Cs3Br2Cl (Cmcm)
functional: r²SCAN
computed smallest direct gap: 4.923 eV

V₂PbO₆ (#162)
functional: DFT-LDA
computed smallest direct gap: 0.602 eV
experiment: V2PbO6 (Pnma): band gap = 2.6 eV

Ge-III, +1.12% [110]/[001] shear strain
functional: HSE
computed smallest direct gap: 0.959 eV
energy relative to the unstrained cell: 0.455 meV/atom
shear stress: 0.627 GPa

PdTeO₃ (#11), +1% biaxial strain in (001), no Poisson relaxation
functional: DD-r²SCANH
computed smallest direct gap: 2.789 eV

TlYSe₂ (#194), +2% biaxial strain in (0001), no Poisson relaxation
functional: GGA-PBEsol
computed smallest direct gap: 1.892 eV

Ag₂MgGeSe₄ (#82), -0.8% uniaxial deformation along [100]
functional: B1WC
computed smallest direct gap: 1.525 eV
energy relative to the unstrained cell: 0.138 meV/atom
uniaxial stress, positive in tension: -0.207 GPa

Bi₂S₃ (#14)
functional: r²SCAN+D3(BJ)
computed smallest direct gap: 0.863 eV
experiment: Bi2S3 (Pnma): smallest direct gap = 1.7 eV (electrodeposited film)

tetragonal PbTiO3 (P4mm), +2% biaxial strain in the (110) plane
functional: HSE
computed smallest direct gap: 4.039 eV

wurtzite BeSe (#186), +4.5% [11̄00]/[112̄0] shear strain
functional: HSE
computed smallest direct gap: 4.726 eV
experiment: unstrained BeSe (zincblende, F-43m): smallest direct gap = 5.5 eV (direct gap at zone centre)

rhombohedral KNbO3 (R3m), +2% biaxial strain in the (0001) plane
functional: DFT-LDA
computed smallest direct gap: 3.385 eV

Mg₂Ag₂Sr₃P₄ (#164), +1% equibiaxial strain in (101̄0)
functional: HSE
computed smallest direct gap: 1.184 eV
energy relative to the unstrained cell: 1.697 meV/atom
mean in-plane stress, positive in tension: 1.145 GPa

Bi₂Mg (#98)
functional: HSE
computed smallest direct gap: 0.650 eV